Calculated properties

Crystal & Space group & Case & measured & Method & Remark & Result \\
\hline
tetragonal niobium nitride & I4₁md & - & NbN (Fm-3m): volume 10.47 Å³/atom (diffraction) & LDA & - & volume 10 Å³ per atom \\
orthorhombic TiNiSi & - & under 3 GPa pressure & - & PBE & - & density of states within about 0.4 eV of the Fermi level 0.543 states/eV per atom \\
tetragonal VAu₄ & I4/m & (110) plane strained biaxially by +2.4% & - & LDA & - & volume 16 Å³ per atom \\
stannous sulfate & - & sheet & - & revPBE & - & ionization energy 7.9 eV \\
orthorhombic titanium disulfide & Pca2₁ & lattice fixed to that of HfS₂ & unstrained TiS2 (C6, P-3m1): optical gap 0.7 eV (298 K, Ti1+xS2, x near 0) & r²SCAN & - & calculated band gap 0.6 eV \\
trigonal PbAlGeH & P3m1 & under uniaxial strain of +1.5% in the [0001] direction & - & PBE+SOC & - & calculated band gap 0.0 eV \\
orthorhombic MnNiF₄ & Cmmm & - & - & revPBE & - & largest spin moment on one atom 4.370 μB \\
Ga3SbS4 & I4/mmm & -4.5% biaxial strain in the (001) plane & - & MACE-MPA-0 (machine-learned potential) & - & energy relative to the unstrained cell 41.22 meV/atom; mean in-plane stress, positive in tension -7.498 GPa \\
TiSeTe & - & sheet, lattice fixed to that of ZrSeTe & - & PBE & - & electron affinity 5.0 eV \\
tetragonal NaInRe₂O₈ & I4̄ & - & - & SevenNet-l3i5 (machine-learned potential) & - & formation energy -1.6 eV per atom \\
cubic cesium germanium iodide & - & - & CsGeI3 (R3m): band gap 1.53 eV & GW (G0W0 from PBE) & - & calculated band gap 1.0 eV \\
rhombohedral sodium indate & R3̄m & - & - & LDA & - & volume 15 Å³ per atom \\
SnSSe & Cm & - & - & PBE+D3(BJ) & doubtful & hole mass (harmonic mean over directions) 0.733 m_e \\
cubic MoCd₃ & Pm3̄m & - & - & PBEsol & - & elastic constant C44 76.84 GPa; Poisson's ratio (Hill average) 0.314; longitudinal speed of sound in a polycrystal 4.431 km/s; transverse speed of sound in a polycrystal 2.305 km/s; elastic Debye temperature 292.6 K \\
tetragonal SnCuO₂ & P4/nmm & - & - & PBE+D3(BJ) & - & volume 14 Å³ per atom \\
monoclinic Al₁₂As₉SbP₂ & Pm & (010) plane strained biaxially by +1.2% & - & PBE & - & lattice constant a 7.098 Å; lattice constant b 8.058 Å; lattice constant c 10.04 Å; density 3.417 g/cm³; mean distance to the nearest neighbour 2.467 Å; shortest distance from P to its first shell of neighbours 2.421 Å \\
orthorhombic Sr₃PbF₈ & Cmmm & - & - & PBE & doubtful & hole mass (harmonic mean over directions) 4.739 m_e \\
orthorhombic BaSnHf₂O₆ & Amm2 & under uniaxial strain of +1.5% in the [100] direction & - & PBE & - & longest distance from Ba to its first shell of neighbours 3.086 Å; mean transverse strain -0.331 % \\
monoclinic FeCr₂Se₄ & C2/m & (010) plane strained biaxially by +1.5% & - & PBEsol & - & density of states within about 0.2 eV of the Fermi level 0.928 states/eV per atom \\
tetragonal Ni₂CoPtAl₄ & P4/mmm & - & - & r²SCAN & - & volume 12 Å³ per atom \\
tetragonal SbTe₄ & P4/mcc & - & - & PBE & - & formation energy 0.1 eV per atom \\
monoclinic triiron tetraselenide & C2/m & (010) plane strained biaxially by -1.6% & unstrained Fe3Se4 (C2/m): volume 17.70 Å³/atom (diffraction) & PBEsol & - & volume 15 Å³ per atom \\
cubic Ni₂GaSn₃ & Fd3̄m & - & - & PBE & - & formation energy 0.0 eV per atom \\
Y2TiAlO6 & P4/mmm & - & - & SevenNet-l3i5 (machine-learned potential) & - & elastic constant C44 60.23 GPa; Poisson's ratio (Hill average) 0.334; longitudinal speed of sound in a polycrystal 7.618 km/s; transverse speed of sound in a polycrystal 3.803 km/s; elastic Debye temperature 571.0 K \\